Crystal & Theory & Volume [Å³ per atom] & lab value \\
\hline
tetragonal hafnium oxide & MACE-MPA-0+D3(BJ) (machine-learned potential) & 11.0 & HfO2 (P21/c): volume = 11.53 Å³/atom (diffraction) \\